Computed values

- CsGeI3 [R3m], +1% biaxial strain in the (11-20) plane, other dimensions held: DFT (PBEsol) (remark: without LO-TO splitting) highest Γ-point phonon frequency 134 cm⁻¹
- Al2 Ga1 N1 P2 [Imm2]: DFT (PBEsol) (remark: without LO-TO splitting) highest Γ-point phonon frequency 527 cm⁻¹
- Nb1 V1 [P2<sub>1</sub>/m]: PET-OMat-S (machine-learned potential) (remark: without LO-TO splitting) highest Γ-point phonon frequency 227 cm⁻¹
- tetragonal strontium carbide: PET-OMAD-S (machine-learned potential) (remark: without LO-TO splitting) highest Γ-point phonon frequency 1856 cm⁻¹ [experiment: highest zone-centre phonon 1850 cm⁻¹ (powder)]
- yttrium platinum bismuthide [F-43m], -4.5% biaxial strain in the (111) plane, other dimensions held: PET-OMat-S (machine-learned potential) (remark: without LO-TO splitting) highest Γ-point phonon frequency 186 cm⁻¹
- As2 Cu3 I2 Ta1 [Cmm2], at 6 GPa: DFT (PBEsol) (remark: without LO-TO splitting) highest Γ-point phonon frequency 284 cm⁻¹
- P4 Tl1 Y3 Zn1 [P-43m], +1.6% biaxial strain in the (001) plane, other dimensions held: DFT (PBE) (remark: without LO-TO splitting) highest Γ-point phonon frequency 289 cm⁻¹
- Sn2NS [P4/mmm]: DFT (PBEsol) (remark: without LO-TO splitting) highest Γ-point phonon frequency 214 cm⁻¹
- B2 lithium auride: PET-OMAD-S (machine-learned potential) (remark: without LO-TO splitting) highest Γ-point phonon frequency 355 cm⁻¹
- C1 Ru3 Sc1 [Pm-3m]: DFT (PBE) (remark: without LO-TO splitting) highest Γ-point phonon frequency 520 cm⁻¹
- trigonal Se [P3121]: DFT (PBE) (remark: without LO-TO splitting) highest Γ-point phonon frequency 226 cm⁻¹ [experiment: highest zone-centre phonon 233 cm⁻¹ (trigonal, vibrational spectroscopy)]
- As1 Ga2 P1 [P-4m2], on the lattice of In2PAs: GFN1-xTB (tight binding) (remark: without LO-TO splitting) highest Γ-point phonon frequency 229 cm⁻¹
- SnIn2ZrO6 [R32]: MACE-MPA-0 (machine-learned potential) (remark: without LO-TO splitting) highest Γ-point phonon frequency 597 cm⁻¹
- tantalum disulfide, two-dimensional crystal: DFT (r2SCAN) (remark: without LO-TO splitting) highest Γ-point phonon frequency 397 cm⁻¹
- Ba1 C1 Co2 O1 [Fmmm]: PET-OMat-S (machine-learned potential) (remark: without LO-TO splitting) highest Γ-point phonon frequency 870 cm⁻¹
- As1 Cl6 Cu1 K2 [Fm-3m]: DFT (PBEsol) (remark: without LO-TO splitting) highest Γ-point phonon frequency 289 cm⁻¹
- tungsten trioxide [P4/nmm], -1.6% biaxial strain in the (001) plane: DFT-LDA (remark: without LO-TO splitting) highest Γ-point phonon frequency 1119 cm⁻¹
- Ca1 Cd1 Mg2 Te4 [Cm]: DFT (PBEsol) (remark: without LO-TO splitting) highest Γ-point phonon frequency 258 cm⁻¹
- diamond cubic silicon: optB88-vdW (remark: without LO-TO splitting) highest Γ-point phonon frequency 510 cm⁻¹ [experiment: highest zone-centre phonon 520 cm⁻¹ (diamond cubic, single crystal, micro-Raman)]
- Br2 Cl1 In1 Na2 [P3m1]: PET-MAD-S 1.6 (machine-learned potential) (remark: without LO-TO splitting) highest Γ-point phonon frequency 198 cm⁻¹
- RuCuAl4 [P4/nmm], -1% biaxial strain in the (001) plane: PET-OMat-S (machine-learned potential) (remark: without LO-TO splitting) highest Γ-point phonon frequency 317 cm⁻¹
- ZrGe2SiO8 [Cmmm], -1.6% biaxial strain in the (001) plane: DFT (PBEsol) (remark: without LO-TO splitting) highest Γ-point phonon frequency 877 cm⁻¹
- Br2 Cd1 Hg1 I2 [P-4m2], +3% biaxial strain in the (001) plane: PBE+D3(BJ) (remark: without LO-TO splitting) highest Γ-point phonon frequency 160 cm⁻¹
- Hf1 Se8 Si2 Zr1 [I-4m2]: DFT (PBEsol) (remark: without LO-TO splitting) highest Γ-point phonon frequency 462 cm⁻¹
- Al1 In1 P2 [R3m], at 8 GPa: DFT (PBEsol) (remark: without LO-TO splitting) highest Γ-point phonon frequency 466 cm⁻¹
- AlB2-type ScB2 [P6/mmm]: RPBE (remark: without LO-TO splitting) highest Γ-point phonon frequency 751 cm⁻¹
- Al2PAs [P-4m2], on the lattice of Ga2PAs: GFN1-xTB (tight binding) (remark: without LO-TO splitting) highest Γ-point phonon frequency 364 cm⁻¹
- InGa2PAs2 [P3m1], +3% uniaxial strain along [11-20]: DFT (r2SCAN) (remark: without LO-TO splitting) highest Γ-point phonon frequency 328 cm⁻¹
- B1 zirconium nitride, +1.5% biaxial strain in the (001) plane: DFT (PBE) (remark: without LO-TO splitting) highest Γ-point phonon frequency 489 cm⁻¹
- In1 Sb1 Se2 Te1 [R3m]: PBE+D3(BJ) (remark: without LO-TO splitting) highest Γ-point phonon frequency 186 cm⁻¹
- Mg1 O2 Zn1 [P3m1], +1% biaxial strain in the (0001) plane: PET-OMat-S (machine-learned potential) (remark: without LO-TO splitting) highest Γ-point phonon frequency 506 cm⁻¹
- O2 Sn1 Zn1 [P4/nmm]: rev-vdW-DF2 (remark: without LO-TO splitting) highest Γ-point phonon frequency 561 cm⁻¹